Li2BaSiO4 (I-42m), -2% biaxial strain in the (100) plane
functional: GW (G0W0 from HSE06)
computed smallest valence-to-conduction band gap at the same k-point: 7.624 eV
median energy of optical excitations: 14.03 eV

HfN2OZr (I4mm), in the unit cell of HfTiN2O
functional: HSE06
computed smallest valence-to-conduction band gap at the same k-point: 3.118 eV

Cd3HgTe4 (Amm2)
functional: MS2
computed smallest valence-to-conduction band gap at the same k-point: 0.442 eV
lab value: Cd0.75Hg0.25Te (alloy, F-43m): optical gap = 1.15 eV (film, electrodeposited as x = 0.72, annealed at 300 C with Hg loss, optical absorption)

CdMgS2 (P3m1)
functional: DD-r2SCANH
computed smallest valence-to-conduction band gap at the same k-point: 3.827 eV

Ag2GeS3 (Cc), (001) plane strained biaxially by +3%, remaining dimensions unchanged
functional: MN15
computed smallest valence-to-conduction band gap at the same k-point: 2.981 eV
lab value: unstrained Ag2GeS3 (Cmc21): smallest direct gap = 2.13 eV (powder, UV-vis diffuse reflectance)

Bi2ClIS2 (P3m1), in the unit cell of Bi2Se2ICl
functional: LDA
computed smallest valence-to-conduction band gap at the same k-point: 1.025 eV

Cd2SSe4Zn3 (R3m)
functional: r2SCAN0
computed smallest valence-to-conduction band gap at the same k-point: 2.800 eV

AlGa2P3 (Cm)
functional: HSE06@PBE
computed smallest valence-to-conduction band gap at the same k-point: 2.495 eV

Bi4Br2Ru (I4/m), (110) plane strained biaxially by +3%, remaining dimensions unchanged
functional: HSE06+D3(BJ)
computed smallest valence-to-conduction band gap at the same k-point: 1.530 eV

rhombohedral Al4C3
functional: PBEsol
computed smallest valence-to-conduction band gap at the same k-point: 1.950 eV

Al3As2In3P4 (P3m1), biaxially strained by +3% in the (0001) plane
functional: MS0
computed smallest valence-to-conduction band gap at the same k-point: 1.337 eV

Mg2O4Si (I-42d)
functional: B3LYP
computed smallest valence-to-conduction band gap at the same k-point: 7.007 eV
lab value: Mg2O4Si (forsterite, Pnma): band gap = 8.7 eV (300 K, normal-incidence specular reflectance)

Ag2CdS4Sn (Ama2)
functional: HSE06
computed smallest valence-to-conduction band gap at the same k-point: 1.107 eV

Ac2HfN2S2 (I4/mmm), +3% [001] uniaxial strain
functional: HSE06
computed smallest valence-to-conduction band gap at the same k-point: 2.025 eV
hole effective mass m_h* harmonically averaged over directions: 0.377 m_0
E_strain: 7.052 meV atom⁻¹
uniaxial stress σ (positive in tension): 3.533 GPa

HgN6 (P21/c)
functional: TPSSh
computed smallest valence-to-conduction band gap at the same k-point: 3.375 eV

Mg2S2TeZn (Cmc21)
functional: CAM-B3LYP
computed smallest valence-to-conduction band gap at the same k-point: 6.189 eV

Na2Sb2Th (P-3m1)
functional: SOGGA11
computed smallest valence-to-conduction band gap at the same k-point: 1.129 eV

BrSbSe (P63mc)
functional: QSGW
computed smallest valence-to-conduction band gap at the same k-point: 1.909 eV

Br2ISi (C2/m), in the unit cell of GeIBr2
functional: r2SCAN+D3(BJ)
computed smallest valence-to-conduction band gap at the same k-point: 3.874 eV

MgS2Te2Zn3 (R3m)
functional: HSE06
computed smallest valence-to-conduction band gap at the same k-point: 1.421 eV

BaCa3O4 (Cmmm)
functional: PBEsol+D3
computed smallest valence-to-conduction band gap at the same k-point: 2.748 eV

C14H8O2 (P21/c)
functional: HSE12
computed smallest valence-to-conduction band gap at the same k-point: 3.933 eV
hole effective mass m_h* harmonically averaged over directions: 3.414 m_0

stannite-type CdCu2SiTe4, biaxially strained by -4.5% in the (100) plane
functional: optB88-vdW
computed smallest valence-to-conduction band gap at the same k-point: 0.258 eV

F6GaK2Li (Fm-3m), at 7.5 GPa
functional: PBEsol+D3(BJ)
computed smallest valence-to-conduction band gap at the same k-point: 6.888 eV